VNb2CN2 (I4/mmm) / PET-MAD-S 1.6 (machine-learned potential) / arithmetic mean of the Voigt and Reuss shear moduli 108.1 GPa / modulus of elasticity (Hill average) 284.0 GPa / C11 423.2 GPa / C12 311.9 GPa / C13 106.4 GPa / C33 425.4 GPa
B1 lithium chloride / PET-OMAD-S (machine-learned potential) / arithmetic mean of the Voigt and Reuss shear moduli 23.36 GPa / modulus of elasticity (Hill average) 57.04 GPa / C11 62.23 GPa / C12 19.94 GPa / C44 24.97 GPa / ν_H 0.221 [experiment: shear modulus = 20.04 GPa (rock salt, 300 K, Hill average of single-crystal constants, ultrasonic pulse), Young's modulus = 47.97 GPa (NaCl structure, polycrystal, 298 K, Voigt-Reuss-Hill average of single-crystal constants, from single-crystal elastic constants), C11 = 49.27 GPa (single crystal, 295 K), C12 = 23.1 GPa (single crystal, 300 K), C44 = 25 GPa (cubic, 298 K), Poisson's ratio = 0.217 (rock salt, 300 K, Hill average of measured single-crystal constants, ultrasonic pulse)]
rock-salt calcium selenide (Fm-3m) / HSE / calculated energy gap 3.02 eV [experiment: band gap = 3.85 eV (NaCl type, single crystal, 2 K, indirect, X conduction band to Gamma valence band)]
MgGeN2 (P3m1) / PET-OMAD-S (machine-learned potential) / arithmetic mean of the Voigt and Reuss shear moduli 65.03 GPa / modulus of elasticity (Hill average) 168.3 GPa / C11 235.3 GPa / C12 109.6 GPa / C13 57.19 GPa / C33 307.3 GPa
Al3BN4 (P-43m) / GGA-PBEsol / density 3.322 g/cc / mean nearest-neighbour distance 1.735 angstrom / lattice parameter a 4.196 angstrom / average distance between B and its 4 nearest neighbours 1.649 angstrom / average distance between Al and its 4 nearest neighbours 1.879 angstrom
tetragonal Ba3Sr5 (I4/mmm) / GGA-PBEsol / heat of formation 0.01 eV per atom
cubic strontium iodide (Fm-3m) / GGA-PBEsol / density 4.586 g/cc / mean nearest-neighbour distance 3.424 angstrom / lattice parameter a 7.908 angstrom / mean distance d_avg of the 4 nearest atoms from the I site 3.424 angstrom [experiment: SrI2 (Pbca): density = 4.55 g/cm³]
hexagonal PtSn, (0001) plane strained biaxially by -3.6% / GGA-PBEsol / volume per atom 19.2 Å^3/atom [experiment: unstrained PtSn (P63/mmc): volume = 19.81 Å³/atom (diffraction)]